CdGa2O4 (Cc), on the lattice of PbGa2O4 / HSE06@PBE / calculated band-gap energy: 2.90 eV [experimental value: unstrained CdGa2O4 (Fd-3m): band gap 3.5 eV (powder, diffuse reflectance)]
Ca3 F3 N1 (Pm-3m, No. 221) / HSE06@PBE / calculated band-gap energy: 3.44 eV